Simulation summary

Cu2Y2O5 (space group Pna21), point defect v_O⁰ by HSE06 → change of the net moment by a vacancy 2 μB
Ac3GeTe2I (space group I4122) by r2SCAN+rVV10 → magnetic moment 0.00 μB per atom
BeCo2Y2Si (space group C2/m), (11-2)-oriented surface by r2SCAN (remark: perhaps lowered by a distortion) → surface energy 1.24 J/m²
Sc10Cu4Tl5Se4S16 (space group P2/m) by r2SCAN+rVV10 → formation energy -1.53 eV per atom
Zr3In2C2Bi2 (space group R-3m) by r2SCAN+rVV10 → formation energy -0.59 eV per atom
Al3InMg2Te4Se4 (space group P2) by r2SCAN+rVV10 → density 4.32 g/cm³, energy above competing phases 37 meV/atom, cohesive energy 3.60 eV/atom
Ba5PS3 (space group P2/m) by HSE06 → calculated band gap 0.22 eV
TiSi5O12 (space group C2) by r2SCAN → formation energy -3.04 eV per atom
PdBa2GeSi2 (space group Pmm2), (111)-oriented surface by RPBE (remark: on the Si side of (111), O next to Ba, H to Si) → energy of H2O's fragments side by side in RPBE -1.34 eV
AlMg2Ge2P5 (space group C2221) by r2SCAN's bands and phonons, by Fröhlich's formula → Fröhlich coupling α of the more strongly coupled carrier, with r2SCAN's phonons 0.4
Ba3Sr9Bi4Br12 (space group R-3m) by HSE06 → calculated least direct gap 1.95 eV, calculated band gap with spin-orbit coupling 1.47 eV, density 4.36 g/cm³, energy above competing phases 41 meV/atom
CaSb3S3Br5 (space group Pm), (10-2)-oriented surface by r2SCAN+rVV10 → surface energy 0.25 J/m²
Ge3SbAs2 (space group C2/m) by r2SCAN+rVV10 → calculated least direct gap 0.28 eV, calculated band gap with spin-orbit coupling 0.25 eV
TiHgTe2 (space group P63/mmc) by r2SCAN → density 6.30 g/cm³, cohesive energy 2.99 eV/atom, states at Fermi level 0.319 per eV per atom
Sn2ZnHgP4 (space group I-42m) by HSE06 → calculated band gap 0.78 eV
NiLa2BaO5 (space group P4/nmm) by r2SCAN+U → calculated band gap 1.22 eV
RuSc2SrGe (space group P4/nmm) by r2SCAN → magnetic moment 0.00 μB per atom
BiAuK2 (space group Cmcm) by r2SCAN → formation energy -0.53 eV per atom
Mn3H13P7O17 (space group P1) by r2SCAN+U+rVV10 → shear modulus 7 GPa, Young's modulus 18 GPa
ThMg2Ca2Ge3O12 (space group Ibca) by a hybrid's calculation of manganese's light (HSE06 ΔSCF on r2SCAN+U's structure, scaled to measurement) → energy of Mn²⁺'s emission 1.61 eV
VRb3Se4 (space group Pnma) by r2SCAN+rVV10 → density 3.91 g/cm³, energy above competing phases -66 meV/atom, cohesive energy 3.55 eV/atom
CdHg2S3 (space group Cmc21) by r2SCAN+rVV10 → formation energy -0.39 eV per atom
Al2Y2Si2As (space group R-3m), (01-15)-oriented surface by r2SCAN (remark: on (01−15), N next to Al, H to Si and Y) → energy of NH3's fragments side by side in r2SCAN -0.72 eV
α-V2Cu2O7 by r2SCAN → formation energy -1.88 eV per atom
La2N3H3 (space group C2/m), compare: mixture by LDA → volume in LDA 13.78 Å³ per atom, formation energy in LDA -1.046 eV per atom
TaOI3 (space group P63/mcm) by r2SCAN+rVV10 → volume 37.5 Å³ per atom
ScAgCl4 (space group Cmmm), point defect Mg_Sc by the study of a defect (r2SCAN, against HSE06's band edges, with one trapped carrier's self-interaction removed) → defect's formation energy in mid-gap, under the growth that favours it -0.07 eV
Ti3Ru3AlPb (space group I4/mmm), no spin by r2SCAN → volume 16.1 Å³ per atom
NbTa2C2P (space group P63/mmc) by r2SCAN → volume 12.6 Å³ per atom
Cs3B2C6 (space group R-3m) by r2SCAN+rVV10 → density 2.27 g/cm³, energy above competing phases 60 meV/atom, cohesive energy 5.65 eV/atom, states at Fermi level 0.32 per eV per atom
In14MnGeTe8Se16 (space group Cm) by r2SCAN+rVV10 → volume 33.2 Å³ per atom
Y2PdGa (space group P21/m) by r2SCAN → volume 23.0 Å³ per atom